DFT results

PET-OMat-S (machine-learned potential) gives Pb2HgSn2S5 (space group R-3m) a volume per atom of 25.0 Å³ per atom.
r2SCAN predicts that CaZnTa2N2O4 (space group I-42m) has a volume per atom of 11.7 Å³ per atom.
HISS predicts that Cd4SSe2Te (space group R3m) has a volume per atom of 29.1 Å³ per atom.
r2SCAN-L predicts that LiGaSTe (space group I212121) has a volume per atom of 24.2 Å³ per atom.
PBEsol predicts that B3 AlAs (-1% biaxial strain in the (111) plane) has a volume per atom of 22.6 Å³ per atom. In experiments on unstrained AlAs (F-43m), the volume is 22.67 Å³/atom (diffraction).
LDA predicts that HfZrMoN3 (space group P63mc) has a volume per atom of 10.7 Å³ per atom.
r2SCAN+D3(BJ) gives Sn2SSeTe2 (space group P3m1) (+2% biaxial strain in the (0001) plane) a volume per atom of 28.4 Å³ per atom.
MACE-MPA-0 (machine-learned potential) predicts that TiRhNi2 (space group I4/mmm) has a volume per atom of 12.9 Å³ per atom.
MACE-MPA-0 (machine-learned potential) predicts that LiBaSrO6I (space group R3) has a volume per atom of 13.6 Å³ per atom.
LDA predicts that GaBr (space group C2/m) has a volume per atom of 29.8 Å³ per atom.
r2SCAN+rVV10 gives Ru8Ga (space group I4/mmm) a volume per atom of 13.6 Å³ per atom.
rigid-ion Morse (force field) predicts that MgZn2O3 (space group I4/mmm) has a volume per atom of 9.2 Å³ per atom.
r2SCAN+SOC gives ordered W2.5Mo0.5Al (space group P-4m2) a volume per atom of 15.3 Å³ per atom.
HSE06 predicts that TaWGeSi3 (space group P4mm) has a volume per atom of 14.3 Å³ per atom.
r2SCAN predicts that ZrTa2TiB4 (space group Pmm2) has a volume per atom of 11.6 Å³ per atom.
AM05 gives MgNbNi2 (space group P4/mmm) a volume per atom of 13.8 Å³ per atom.
HSE06 gives TaNbZn (space group P4/nmm) a volume per atom of 17.2 Å³ per atom.
r2SCAN+SOC gives HfGeSe (space group P4/nmm) a volume per atom of 18.8 Å³ per atom. As measured, it has a volume of 18.61 Å³/atom (diffraction).
HSE06 gives Ti6TaMoGe4 (space group C2/m) a volume per atom of 15.6 Å³ per atom.
BEEF-vdW predicts that Ag2CdPbO4 (space group I-42m) has a volume per atom of 18.2 Å³ per atom.
revTPSS gives ScLa (space group P4/nmm) a volume per atom of 29.4 Å³ per atom.
SOGGA11 predicts that Mg2Sc2Ni (space group Fmmm) has a volume per atom of 21.8 Å³ per atom.
MS1 gives Au3NbSe3Te (space group R3m) a volume per atom of 27.7 Å³ per atom.
PBEsol+D3(BJ) predicts that NaBaSb (space group F-43m) has a volume per atom of 38.0 Å³ per atom.
r2SCAN predicts that Sn2PbSiO8 (space group Imm2) has a volume per atom of 11.4 Å³ per atom.
r2SCAN gives WMoRhAl9 (space group P312) a volume per atom of 14.9 Å³ per atom.
SevenNet-l3i5 (machine-learned potential) gives Zr3Ir2PdAl3 (space group P-62m) a volume per atom of 17.6 Å³ per atom.
optPBE-vdW predicts that La2PdCuGe2 (space group P-6m2) (at 3 GPa) has a volume per atom of 22.2 Å³ per atom.
PBEsol gives Ca2Cu4SeS3 (space group Cm) a volume per atom of 17.1 Å³ per atom.
PBEsol gives LiGa2Ge (space group P4/mmm) a volume per atom of 16.4 Å³ per atom.
r2SCAN gives Cd2PbZnSe4 (space group I-42m) a volume per atom of 29.4 Å³ per atom.
r2SCAN+D3(BJ) gives Ca4H6BrCl (space group C2/m) (+1.5% biaxial strain in the (010) plane) a volume per atom of 14.5 Å³ per atom.